Simulation summary

We ran r2SCAN meta-GGA on RaPd3 (No. 189) and found that its calculated band gap is 0.00 eV.

When YAuGe (P63mc) is calculated with GGA-PBE, the volume is 21.2 Å³/atom. As measured, YAuGe (P63mc) has a volume of 20.52 Å³/atom (diffraction).

We ran an optimally tuned hybrid (PBE-based) on K2HfO3 (Pnma) and found that its tuned share of exact exchange at short range is 28.7 % and its spread of the Wannier function that it's tuned on is 1.18 Å².

When SiC: 4H-SiC with 3 C and 1 O added, and 2 Si removed, structure a46659 is calculated with PBEsol, the energy from the start is -0.16 eV.

When Cu(111) (ε = +1%, T = 300 °C, p = 500 Pa) is calculated with RPBE, the lowest exchange energy with the second layer is 0.00 eV and the barrier of O + H is 1.06 eV.

We ran r²SCAN+rVV10 on CsPt5GaBi2 (No. 123) and found that its formation energy is -0.41 eV/atom.

When RbBaH3 (No. 148) is calculated with r²SCAN+U, at the ground state's structure, the estimated depth of Eu²⁺'s 5d level below the conduction band is 0.72 eV.

We ran r2SCAN meta-GGA on the (010) surface of La4NiN (Cmc21) and found that its surface energy is 0.63 J/m2.